Computed values

AM05 gives ErSi (Cmcm, orthorhombic) a V/N of 20.3 Å³ per atom. Measurements on it find a volume of 20.49 Å³/atom (diffraction).
DFT-PBE gives RbPSe6 (Pca21, orthorhombic) a heat of formation of -0.35 eV atom⁻¹.
B3LYP gives InRbS2 (C2/c, monoclinic) (on the r2SCAN+rVV10 structure) a calculated direct band gap of 3.55 eV.
vdW-DF2 gives C (Fd-3m, cubic) an isotropic modulus of rigidity of 498 GPa, a polycrystalline elastic modulus E of 1056 GPa, a polycrystalline Poisson's ratio ν of 0.0606, an elastic constant C11 of 1018 GPa, an elastic constant C12 of 91.8 GPa and an elastic constant C13 of 91.8 GPa. Experimentally, it has a shear modulus of 535.7 GPa (diamond, isotropic polycrystal average), a Young's modulus of 1000 GPa (diamond, 298 K), a Poisson's ratio of 0.07 (diamond, 298 K), a C11 of 1040 GPa (diamond, single crystal, 298 K) and a C12 of 125 GPa (diamond, 300 K).
revPBE+D3 predicts that zincblende InSb (F-43m, cubic) has an elastic constant C33 of 59.5 GPa, an elastic constant C44 of 26.6 GPa and an elastic constant C66 of 26.6 GPa. In the lab, it shows a C44 of 30.2 GPa (cubic, single crystal, 298 K).
rev-vdW-DF2 predicts that chalcopyrite GaCuS2 has an isotropic modulus of rigidity of 35.2 GPa, a polycrystalline elastic modulus E of 91.9 GPa, a polycrystalline Poisson's ratio ν of 0.307, an elastic constant C11 of 108 GPa, an elastic constant C12 of 64.2 GPa and an elastic constant C13 of 65.3 GPa.
PBE0 gives antifluorite K2Se a calculated direct band gap of 3.77 eV.
r²SCAN+D4 predicts that bixbyite In2O3 (Ia-3, cubic) has a bulk modulus B_0 of 172 GPa. When In2O3 (Ia-3) is measured, the bulk modulus is 184 GPa (powder, synchrotron XRD in diamond anvil cell at room temperature).
r²SCANh gives Sn2P2Se6 (P21/c) (on the r2SCAN+rVV10 structure) a calculated electronic band gap of 1.82 eV. Experiment gives it a band gap of 1.73 eV (single crystal).
LAK predicts that tetragonal Na3SbS4 (P-421c, tetragonal) has a V/N of 23.6 Å³ per atom. In experiments on it, the volume is 23.39 Å³/atom (diffraction).
PBE+D3 gives columbite Nb2CaO6 a total (electronic + ionic) dielectric constant of 20.4. When Nb2CaO6 (Pbcn) is measured, the static permittivity is 22.8 (298 K, component 11, at 5-500 kHz).
BLYP gives CsSCN (Pnma, orthorhombic) (remark: it relaxed far from the starting structure; from a calculation that gave no moduli) an elastic constant C11 of 10.9 GPa, an elastic constant C12 of 0.3 GPa, an elastic constant C13 of 5.3 GPa, an elastic constant C33 of 9.7 GPa, an elastic constant C44 of 1.0 GPa and an elastic constant C66 of -4.4 GPa.
rev-vdW-DF2 gives HgBaS2 (Pmc21, orthorhombic) a heat of formation of -1.26 eV atom⁻¹.
RPBE predicts that Ag2KSbS3 (P-1, triclinic) has an a-axis length of 7.017 Å, a lattice parameter b of 9.825 Å, a unit cell dimension c of 11.369 Å, an interaxial angle alpha of 91.74 °, a lattice parameter β of 92.07 ° and an angle between the a and b axes of 89.81 °.
DFT-HSE06 predicts that Ti5Ge3 (P63/mcm) has a heat of formation of -0.76 eV atom⁻¹. As measured, it has a formation enthalpy of -558 kJ/mol (give or take 0.052, by the third law with an estimated entropy, at 298 K, by Knudsen effusion mass spectrometry).
r²SCAN+rVV10 gives A15 SnV3 a binding energy per atom relative to free atoms of 4.73 eV atom⁻¹.